cubic MgAgZn2 (Fm-3m, #225) (4 GPa) was studied in DFT (PBEsol), where its lowest optical phonon at the zone centre (negative if imaginary) equals 132.9 cm⁻¹.

Pb2InTaO6 (I4/m) was studied in MACE-MPA-0 (machine-learned potential), where its lowest optical phonon at the zone centre (negative if imaginary) equals -79.38 cm⁻¹.

tetragonal TiAg (P4/nmm, #129) was studied in DFT (PBEsol), where its lowest optical phonon at the zone centre (negative if imaginary) equals 142.7 cm⁻¹.

Within r2SCAN meta-GGA, ferroelectric LiTaO3 (R3c, #161) is found to have a lowest optical phonon at the zone centre (negative if imaginary) of 144.3 cm⁻¹.

Within PET-OMat-S (machine-learned potential), La6AlSb (P4/mmm) is found to have a lowest optical phonon at the zone centre (negative if imaginary) of 37.90 cm⁻¹.

orthorhombic ordered Ta0.5Nb0.5P (Imm2, #44) (ε_biax = -3% in the (010) plane, all other strains zero) was studied in DFT (PBEsol), where its lowest optical phonon at the zone centre (negative if imaginary) equals 177.2 cm⁻¹.

cubic ordered Mg0.25Zn0.75Se (Pm-3m, #221) was studied in SevenNet-l3i5 (machine-learned potential), where its lowest optical phonon at the zone centre (negative if imaginary) equals -67.83 cm⁻¹.

Within DFT (PBE), rhombohedral LiAgF2 (R-3m, #166) (uniaxially strained by -3% along [1-100]) is found to have a lowest optical phonon at the zone centre (negative if imaginary) of 86.64 cm⁻¹, a mean electronic relative permittivity of 3.883 and a long-wavelength refractive index (mean over directions) of 1.970.

orthorhombic Pb2SnTiO6 (Amm2, #38) was studied in DFT (PBEsol), where its lowest optical phonon at the zone centre (negative if imaginary) equals -48.73 cm⁻¹.

Within DFT (PBEsol), tetragonal ZrO2 (uniaxially strained by -2.25% along [110]) is found to have a lowest optical phonon at the zone centre (negative if imaginary) of 127.0 cm⁻¹, a mean electronic relative permittivity of 5.588 and a long-wavelength refractive index (mean over directions) of 2.364. Experimentally, ZrO2 (tetragonal, P42/nmc) has a refractive index of 2.05 (film, visible region, approximate). Experimentally, unstrained ZrO2 (tetragonal, P42/nmc) has an electronic permittivity of 4.9 (average over directions).

Within Stillinger-Weber (force field), CdHgTe2 (P-4m2) (at 1 GPa) is found to have a lowest optical phonon at the zone centre (negative if imaginary) of 64.07 cm⁻¹.

Within DFT (PBEsol), cubic LiNiGa2 (Fm-3m, #225) is found to have a lowest optical phonon at the zone centre (negative if imaginary) of 166.4 cm⁻¹.

orthorhombic Ba2ScTaO6 (Pmm2, #25) (-3% (010) biaxial strain) was studied in DFT (PBEsol), where its lowest optical phonon at the zone centre (negative if imaginary) equals 84.82 cm⁻¹.

tetragonal ordered CsI0.5Br0.5 (P4/mmm, #123) was studied in DFT (PBEsol), where its lowest optical phonon at the zone centre (negative if imaginary) equals 37.33 cm⁻¹, its mean electronic relative permittivity equals 3.354, its long-wavelength refractive index (mean over directions) equals 1.831 and its birefringence (extraordinary less ordinary index) equals -0.005.

hexagonal W3ZrSe8 (P-6m2, #187) was studied in PBE+D3(BJ), where its lowest optical phonon at the zone centre (negative if imaginary) equals 15.79 cm⁻¹.

Within DFT (PBE), spinel Ge3N4 is found to have a lowest optical phonon at the zone centre (negative if imaginary) of 144.4 cm⁻¹, a mean electronic relative permittivity of 7.075, a long-wavelength refractive index (mean over directions) of 2.660 and a birefringence (extraordinary less ordinary index) of 0.000. Experiment gives it a refractive index of 2.4 (Brillouin scattering combined with laser ultrasonics).